Q: What does r2SCAN meta-GGA give for LaAlF6 [R-3m]?
A: The calculated band gap is 5.82 eV.

Q: What does r2SCAN meta-GGA give for Al6 Cu1 Ge2 [P-62m]?
A: The width of the hyperbolic range of photon energy is 0.00 eV, the chroma C* is 2, the lightness L* is 88, the redness a* is 0.00, the yellowness b* is -2 and the least plasma energy over polarisations is 6.12 eV.

Q: What does r2SCAN meta-GGA give for an Au1 Cu1 Ge2 Te6 Tl2(100) slab [C2/c] (remark: perhaps lowered by a distortion)?
A: The surface energy is 0.14 J/m².

Q: What does r²SCAN+D4 give for Br1 Sb1 Te1 [Pnma]?
A: The formation energy is -0.38 eV per atom.

Q: What does r2SCAN meta-GGA give for 9R-BaSiO3?
A: The lattice thermal conductivity along a at 300 K by the Boltzmann equation in r2SCAN is 3.33 W/(m K), the lattice thermal conductivity along b at 300 K by the Boltzmann equation in r2SCAN is 3.33 W/(m K), the lattice thermal conductivity along c at 300 K by the Boltzmann equation in r2SCAN is 5.80 W/(m K), the free path beyond which half of the heat is carried at 300 K by the Boltzmann equation in r2SCAN is 24.5 nm, the mean lattice thermal conductivity with one isotope of each element at 300 K by the Boltzmann equation in r2SCAN is 4.17 W/(m K) and the share of the heat-carrying phonons' scattering that is by four-phonon collisions at 300 K by the Boltzmann equation in r2SCAN is 6.7 %.

Task: estimate the HSE06 hybrid DFT result for brannerite-type MgV2O6 (temperature: 300).
Answer: lattice thermal conductivity in its best direction at 300 K by the Boltzmann equation in HSE06 3.72 W/(m K), mean lattice thermal conductivity with one isotope of each element at 300 K by the Boltzmann equation in HSE06 2.63 W/(m K), share of the heat-carrying phonons' scattering that is by four-phonon collisions at 300 K by the Boltzmann equation in HSE06 22.2 %, free path beyond which half of the heat is carried at 300 K by the Boltzmann equation in HSE06 2.5 nm, lattice thermal conductivity along a at 300 K by the Boltzmann equation in HSE06 1.98 W/(m K) and lattice thermal conductivity along b at 300 K by the Boltzmann equation in HSE06 3.72 W/(m K)

Q: What does r²SCAN, from the Fermi surface give for Se1 Tl1 [I4/mmm]?
A: The mean plasma frequency is 6.12 eV.

Q: What does r²SCAN+rVV10 give for Sb2 Se3 [P2_1/m]?
A: The bulk modulus is 27 GPa.
When Sb2 Se3 (Pnma) is measured, the bulk modulus is 30 GPa (powder, pressure-volume equation of state).